{"compound": "α-quartz silicon(IV) oxide", "space_group": "No. 154", "system": "-1% biaxial strain in the (0001) plane", "method": "non-SCC DFTB (tight binding)", "V/N [Å³/atom]": 12.1, "expt.": "unstrained SiO2 (P3221): volume 12.55 Å³/atom (diffraction)"}
{"compound": "Ga3InTe4", "space_group": "No. 156", "method": "PET-OMAD-S+D3(BJ) (machine-learned potential)", "V/N [Å³/atom]": 29.0}
{"compound": "Cu2HgSnSe4", "space_group": "I-4", "system": "-1% biaxial strain in the (001) plane", "method": "DFT-PBE", "V/N [Å³/atom]": 25.4, "expt.": "unstrained Cu2HgSnSe4 (I-42m): volume 24.25 Å³/atom (diffraction)"}
{"compound": "K2AgF4 (potassium tetrafluoroargentate(II))", "space_group": "No. 139", "method": "vdW-DF-C09", "V/N [Å³/atom]": 17.2, "expt.": "K2AgF4 (Cmce): volume 17.95 Å³/atom (200 K, diffraction)"}
{"compound": "PdNaPSe4", "space_group": "No. 140", "system": "-0.5% biaxial strain in the (100) plane", "method": "DFT-PBEsol", "V/N [Å³/atom]": 25.7}
{"compound": "Ni3Cu3Sn2", "space_group": "R-3m", "method": "DFT-r2SCAN", "V/N [Å³/atom]": 13.3}
{"compound": "ZnMgO2", "space_group": "No. 156", "system": "-1.5% uniaxial strain along [1-100]", "method": "DFT-PBE", "V/N [Å³/atom]": 12.2}
{"compound": "B1 carborundum", "method": "DFT-r2SCAN", "V/N [Å³/atom]": 8.2, "expt.": "SiC (R3m): volume 10.34 Å³/atom (diffraction)"}
{"compound": "ScBN2", "space_group": "No. 156", "method": "rev-vdW-DF2", "V/N [Å³/atom]": 9.3}
{"compound": "Hg2STe", "space_group": "No. 156", "method": "DFT-PBEsol", "V/N [Å³/atom]": 29.9}
{"compound": "rutile germanium(IV) oxide", "space_group": "No. 136", "method": "DFT (LDA)", "V/N [Å³/atom]": 9.2, "expt.": "volume 9.22 Å³/atom (diffraction)"}
{"compound": "NiCoFe2", "space_group": "No. 225", "system": "at 6 GPa", "method": "DFT-PBEsol", "V/N [Å³/atom]": 10.7}
{"compound": "AlGaIn2As4", "space_group": "No. 160", "system": "-2.25% uniaxial strain along [0001]", "method": "DFT (LDA)", "V/N [Å³/atom]": 24.6}
{"compound": "ScMgS2I", "space_group": "No. 119", "system": "-1.5% biaxial strain in the (001) plane", "method": "BLYP", "V/N [Å³/atom]": 28.0}
{"compound": "Zn3HgS2Se2", "space_group": "No. 38", "method": "Stillinger-Weber (force field)", "V/N [Å³/atom]": 22.7}
{"compound": "8H-zinc monosulfide", "method": "Stillinger-Weber (force field)", "V/N [Å³/atom]": 19.7, "expt.": "volume 19.71 Å³/atom (8-layer polytype, diffraction)"}
{"compound": "MoN (molybdenum mononitride)", "space_group": "No. 194", "system": "+1.6% biaxial strain in the (0001) plane", "method": "DFT-PBEsol", "V/N [Å³/atom]": 10.0, "expt.": "unstrained MoN (P63mc): volume 10.01 Å³/atom (diffraction)"}
{"compound": "Ga4InSb5", "space_group": "No. 160", "method": "DFT-PBEsol", "V/N [Å³/atom]": 29.8}
{"compound": "Fe3MnB4", "space_group": "No. 6", "system": "+2% biaxial strain in the (001) plane", "method": "DFT-PBEsol", "V/N [Å³/atom]": 8.0}
{"compound": "Pb4Sr3Ba", "space_group": "No. 8", "system": "+1% biaxial strain in the (001) plane", "method": "DFT-PBE", "V/N [Å³/atom]": 39.3}
{"compound": "fcc copper", "method": "DFT-PBE", "V/N [Å³/atom]": 11.9, "expt.": "volume 11.81 Å³/atom (diffraction)"}
{"compound": "SnPbSe2", "space_group": "No. 166", "method": "DFT-PBE", "V/N [Å³/atom]": 28.9}
{"compound": "cubic lead hafnium oxide", "space_group": "No. 221", "system": "at 3 GPa", "method": "DFT-PBEsol", "V/N [Å³/atom]": 13.8, "expt.": "PbHfO3 (Pbam) at ambient pressure: volume 14.10 Å³/atom (100 K, diffraction)"}
{"compound": "B2NP", "space_group": "No. 187", "system": "at 2 GPa", "method": "PBE+D3(BJ)", "V/N [Å³/atom]": 12.3}